Computed values

r2SCAN+U gives Ti5ReO12 (P-1) an E_form of -2.99 eV atom⁻¹.
r²SCAN predicts that Pd2Pt2Be3 (I4/mmm) has a magnetization M of 0.00 μB per atom.
the study of a defect (r2SCAN, against HSE06's band edges) predicts that Be on Al's site in ZnAlNS (Pca21) has a dopant formation energy ΔE_f at E_F = E_VBM + E_g/2 of 0.94 eV.
r2SCAN+U gives 1T-Li2NiO2 an E_form of -1.71 eV atom⁻¹.
HSE predicts that Li4Ti5O12 (C2/c) has a magnetization M of 0.00 μB per atom.
When MoSe0.5S1.5 (alloy, P63/mmc) is measured, the optical gap is 1.79 eV (1 layer, photoluminescence). HSE predicts that ordered MoSe0.5S1.5 (P3m1) has a computed smallest direct gap of 1.62 eV and a computed band-gap energy (incl. SOC) of 1.15 eV.
r2SCAN+rVV10 predicts that MgIn2Se4 (Fd-3m) has a shallow-donor binding energy in the hydrogenic effective-mass approximation of 32.0 meV, a hydrogenic donor radius of 17.9 Å and a static dielectric constant for point-charge screening of 12.5.
r²SCAN predicts that TiMnAs (Pnma) has a K_0 of 114 GPa.
r2SCAN+U gives Ni2TiSi2O8 (Pc) a shear modulus of 72 GPa and a modulus of elasticity of 181 GPa.
r2SCAN+rVV10 predicts that Li9Cu7Te8 (F-43m) has a shallow-donor binding energy in the hydrogenic effective-mass approximation of 19.5 meV, a hydrogenic donor radius of 25.6 Å and a static dielectric constant for point-charge screening of 14.1.
r2SCAN+rVV10 gives Y4Ga2O9 (P21/c) a mean atomic volume of 13.9 Å^3/atom.
an estimate of Ce³⁺'s light (r2SCAN+U ΔSCF and a learned potential's force constants, scaled to measurement) gives ordered LiBaSr0.5Ca0.5SiN3 (C2/c) an estimated Ce³⁺ 5d→4f emission energy of 0.72 eV.
HSE gives Gd3Sc2Al3O12 (Ia-3d) a computed VBM–CBM gap of 5.90 eV.
r2SCAN+rVV10 predicts that RbLi2Bi3Te3S3 (C2/m) has a mean atomic volume of 30.4 Å^3/atom.
r²SCAN gives ZrGe3 (Cmcm) a mean atomic volume of 18.4 Å^3/atom.
r²SCAN gives Sc3Hf2Ge3 (P63/mcm) a theoretical density of 7.47 g/cm^3, an energy above the convex hull of competing phases of 38 meV per atom, an E_coh per atom of 5.37 eV atom⁻¹ and a density of states at the Fermi level of 0.68 per eV per atom.